Formula	Space group	System	observed	Functional	Remark	Result
gadolinium molybdenum oxide (Gd2Mo2O7)	Fd-3m	ε_[001] = -0.5%, uniaxial	unstrained Gd2Mo2O7 (cubic pyrochlore, Fd-3m): saturation moment per atom 1.436 μB (powder, 2.5 K, magnetisation)	GGA-PBEsol	-	magnetic moment 1.64 μB/atom
gold chromium manganese oxide (AuCr2MnO4)	C2/m	-	-	MACE-MPA-0 (machine-learned potential)	-	volume 12.5 Å³/atom
iridium nickel silicide (IrNi3Si8)	R-3m	-	-	GGA-PBE	-	formation energy -0.39 eV/atom
GaAlNP	Cm	-	-	DFT-LDA	-	density of states within about 0.4 eV of the Fermi level 0.039 states/eV per atom
B2 ruthenium aluminide	Pm-3m	(001) plane strained biaxially by -1%	-	GGA-PBEsol	-	density of states within about 0.2 eV of the Fermi level 0.776 states/eV per atom; mean Fermi velocity 5.654 10⁵ m/s; energy relative to the unstrained cell 2.842 meV/atom; mean in-plane stress, positive in tension -3.430 GPa
AgIn3As2Se2	P-4m2	-	-	GGA-PBEsol	-	formation energy -0.28 eV/atom
PbBiFeTiO6	Imm2	(001) plane strained biaxially by +3%	-	GGA-PBEsol	doubtful	hole mass (harmonic mean over directions) 1.715 m_e
intermetallic MgZr	P-6m2	-	-	PBE+SOC	doubtful	mean Fermi velocity 3.602 10⁵ m/s
strontium magnesium silicide (SrMgSi)	P4/nmm	-	-	PET-OMAD-S (machine-learned potential)	-	bulk modulus 42 GPa
antifluorite magnesium germanide	Fm-3m	-	-	MS2	-	volume 21.6 Å³/atom
scandium aluminum phosphide (ScAlP2)	P3m1	constrained to the GaAlP2 lattice	-	GW (G₀W₀@PBE)	-	calculated band gap 2.36 eV
MoSeTe	P3m1	shear strain of +3% between the [11-20] and [0001] directions	-	HSE06@PBE	-	calculated smallest direct gap 1.329 eV
wurtzite aluminum phosphide	P6_3mc	(11-20) plane strained biaxially by -3.6%	-	LAK	-	lowest optical phonon at the zone centre (negative if imaginary) 103.7 cm⁻¹
MoSSe	-	freestanding sheet	-	HSE06@PBE	-	calculated smallest direct gap 2.272 eV
rutile tin dioxide	-	-	-	GGA-PBE	-	hole mass (harmonic mean over directions) 1.455 m_e
In2PAs	P3m1	(0001) plane strained biaxially by +2%	-	r²SCAN	-	strain normal to the (0001) plane -1.130 %
BiAsSe2Te	R3m	-	-	GGA-PBE	-	hole mass (harmonic mean over directions) 0.161 m_e
Bi2InSbSe6	-	freestanding sheet	-	r²SCAN	doubtful	electron affinity 4.73 eV
CrNbS2O10	P4	ε_[100] = +3%, uniaxial	-	GGA-PBE	-	largest spin moment on one atom 2.410 μB
HfVN2	Pmmn	Pmm2 order with 50% unlike pairs	-	GGA-PBE	-	calculated band gap 0.00 eV
GeNb2O6	R3	-	-	MACE-MPA-0 (machine-learned potential)	-	formation energy -2.39 eV/atom
wurtzite gallium arsenide	P6_3mc	-	GaAs (F-43m): Young's modulus 124 GPa; GaAs (phase not stated): shear modulus 46.6 GPa (isotropic average)	r²SCAN	-	shear modulus (Hill average) 46.73 GPa; Young's modulus (Hill average) 115.5 GPa; elastic constant C11 140.6 GPa; elastic constant C12 46.04 GPa; elastic constant C13 27.03 GPa
barium copper iron arsenide (BaCuFeAs2)	F222	-	-	PET-OMat-S (machine-learned potential)	-	formation energy -0.48 eV/atom
γ-tungsten trioxide	-	(001) plane strained biaxially by +1.5%	unstrained WO3 (P21/c): volume 13.22 Å³/atom (diffraction)	GGA-PBE	-	volume 14.5 Å³/atom
Ga5Al3P4As4	R3m	(10-10) plane strained biaxially by +2%	-	GGA-PBEsol	-	electron effective mass 0.08 m_e
rock salt tin monophosphide	-	uniaxial [001] strain of +4.5%, laterally clamped	-	PET-MAD-S 1.6 (machine-learned potential)	without LO-TO splitting	highest zone-center phonon 104 cm-1
EuPb6F12Br2	P-6	-	-	PBE+U	-	largest spin moment on one atom 6.730 μB
Au2Ga2S3Te	-	freestanding sheet	-	GGA-PBEsol	doubtful	work function 5.39 eV
V2SeS	C2/m	-	-	PET-MAD-S 1.6 (machine-learned potential)	-	bulk modulus 130 GPa
intermetallic CoRu	P6_3/mmc	-	-	BLYP	without LO-TO splitting	highest zone-center phonon 227 cm-1
Li4SbNi3O8	R-3m	-	-	r²SCAN	-	magnetic moment 0.31 μB/atom
Ca3SSe2	P3m1	-	-	GGA-PBE	-	bulk modulus 50 GPa